Calculated properties

formula & symmetry & case & method & result & observed \\
\hline
CS2 (carbon bisulfide) & Cmce & pressure: 1.5 GPa & HSE06+BSE & exciton binding energy (lowest direct state) 1.848 eV; EX (lowest bright state) 3.215 eV & - \\
CO2 & Pbcn & at 4.5 GPa & G0W0+BSE & exciton binding energy (lowest direct state) 3.912 eV; n(589 nm) with excitonic effects 1.536 & CO2 (cubic) at ambient pressure: refractive index 1.4 (at 589 nm, solid CO2) \\
Li4OBr2 & I4/mmm & - & HSE06+BSE & exciton binding energy (lowest direct state) 0.510 eV; EX (lowest bright state) 5.739 eV; n(589 nm) with excitonic effects 1.998 & - \\
CSe2 (carbon diselenide) & Cmce & pressure: 0.5 GPa & G0W0+BSE & exciton binding energy (lowest direct state) 1.562 eV & - \\
MgTa2O6 (magnesium ditantalate) & C2/m & - & HSE06+BSE & exciton binding energy (lowest direct state) 1.477 eV; EX (lowest bright state) 4.609 eV; strong-absorption onset (α = 10 μm⁻¹) 4.985 eV; optical reflectivity at a wavelength of 589 nm 11.80 %; 589 nm refractive index 2.046 & MgTa2O6 (P42/mnm): refractive index 2.07 (in the basal plane, direct focusing in a polarizing microscope) \\
C4H4O2 & P2_1 & - & G0W0+BSE & exciton binding energy (lowest direct state) 2.870 eV; EX (lowest bright state) 5.388 eV; n(589 nm) with excitonic effects 1.597 & - \\
CB4Cl6O & R3m & - & HSE06+BSE & exciton binding energy (lowest direct state) 2.477 eV; n(589 nm) with excitonic effects 1.823 & - \\
KTlInF7 & Imma & Imm2 chemical order, 0% hetero-pairs & HSE06+BSE & exciton binding energy (lowest direct state) 1.095 eV; EX (lowest bright state) 3.649 eV; n(589 nm) with excitonic effects 1.630 & - \\
ordered Hf0.25Zr0.5Ti0.25O2 & C222 & - & G0W0+BSE & exciton binding energy (lowest direct state) 0.625 eV; EX (lowest bright state) 4.317 eV; n(589 nm) with excitonic effects 2.177 & - \\
CaTiGe2O7 & C2 & +0.5% (001) biaxial strain & HSE06+BSE & exciton binding energy (lowest direct state) 1.175 eV; EX (lowest bright state) 3.920 eV; n(589 nm) with excitonic effects 2.102 & - \\
ordered RbAl0.5Ga0.5S2 & C2 & - & HSE06+BSE & exciton binding energy (lowest direct state) 0.905 eV; n(589 nm) with excitonic effects 2.059 & - \\
Sc2C2N4O & C2/c & - & HSE06+BSE & exciton binding energy (lowest direct state) 0.455 eV; n(589 nm) with excitonic effects 2.519 & - \\